First-principles data

At the r²SCAN level, Si3Tc4W (space group I4/mcm, #140) shows an elastic shear modulus of 115 GPa and a Young's modulus E of 304 GPa.
At the r²SCAN level, As4Pd4Tb3 (space group Immm, #71) shows a ΔHf of -1.15 eV atom⁻¹.
At the r²SCAN level, B4MnRe (space group Pmmn, #59) shows a density of 9.25 g/cm³, an E_compound − E_competing phases of 85 meV per atom, an energy of cohesion of 6.24 eV atom⁻¹ and a N(EF) of 0.20 per eV per atom.
At the Boltzmann equation in PET-MAD, on a structure that the potential relaxed and DFT didn't level, TiTaRu4AlGe (space group P4/mmm) (temperature: 300) shows an average lattice thermal conductivity at room temperature from the Boltzmann transport equation with a machine-learned potential of 18.29 W/(m K), a MLIP-BTE lattice thermal conductivity κL in the best-conducting direction at room temperature of 18.94 W/(m K), a lattice thermal conductivity along the least conductive direction at room temperature (BTE, machine-learned potential) of 17.00 W/(m K), a lattice thermal conductivity anisotropy ratio κ_max/κ_min at room temperature (BTE, machine-learned potential) of 1.11, a mean lattice contribution to the thermal conductivity at room temperature with all elements monoisotopic (Boltzmann equation, machine-learnt potential) of 21.05 W/(m K) and a MLIP-predicted mean relative line width of the phonon modes at room temperature from the Peierls-Boltzmann equation of 0.34 %.
According to r²SCAN, Ba2NbO4 (space group I4/mmm, #139) has a smallest principal plasma frequency ħω_p of 0.42 eV, an Ep,mid/Ep,max of the three principal plasma energies of 1, an α_sol (flat surface) of 70 %, a T_vis (daylight, 10 nm thick film) of 96 %, a quasi-static Q_LSPR (−ε1/ε2) at 633 nm of 0.00 and a power reflection coefficient at 633 nm of 5 %.
According to r²SCAN, Sr3SnS4 (space group R-3m) has a calculated electronic band gap of 2.07 eV.
At the GGA-PBEsol level, Mg3Pd4Ta3 (space group P4/mmm, #123) shows a density of 10.70 g/cm³, an E_compound − E_competing phases of 25 meV per atom and a N(EF) of 0.49 per eV per atom.
At the r²SCAN level, the CaIn2Zn2(1 0 0) surface (space group I4/mmm, #139) shows a surface energy σ of 0.80 J/m².
In experiments on Cu15Si4 (I-43d), the volume is 11.99 Å³/atom (diffraction). At the r²SCAN level, Cu15Si4 (space group I-43d) shows an average volume per atom of 11.7 A^3/atom.
According to r²SCAN, Nb4O6Pb (space group P4/mmm, #123) has an average volume per atom of 12.9 A^3/atom.
According to r²SCAN, Ca2Nb2O7 (space group Cc, #9) has a highest longitudinal piezoelectric stress constant of 5.40 C/m², a maximum longitudinal piezoelectric coefficient d33 of 32.2 pC/N, a maximum longitudinal piezoelectric voltage coefficient of 28.7 mV m/N, a max. piezoelectric shear coefficient d_shear of 57.7 pC/N, a hydrostatic piezoelectric coefficient dh of 7.7 pC/N and a largest squared coupling factor of the longitudinal thickness mode of 10.8 %.
At the r²SCAN level, IrRe8W (space group Amm2, #38) shows a density of 21.01 g/cm³, an E_compound − E_competing phases of 73 meV per atom, an energy of cohesion of 7.58 eV atom⁻¹ and a N(EF) of 0.76 per eV per atom.